- Mn₃Nb₈O₁₆ [P-1]: r2SCAN bulk modulus 126 GPa
- MnGeN2 [Pna21]: HSE06 computed least direct gap 3.23 eV, computed band gap with spin-orbit coupling 2.81 eV, density 5.41 g/cm³, energy above competing phases -150 meV/atom; vs measured: band gap = 2.5 eV (powder, diffuse reflectance), density = 5.15 g/cm³ (MgGeN2 type, orthorhombic, hydrostatic displacement in CCl4)
- Mg₈N₁₂NbTa₃ [P1]: r2SCAN computed band gap 1.6 eV
- Nb4WO13 [P1]: r2SCAN net moment 0.0 μB/atom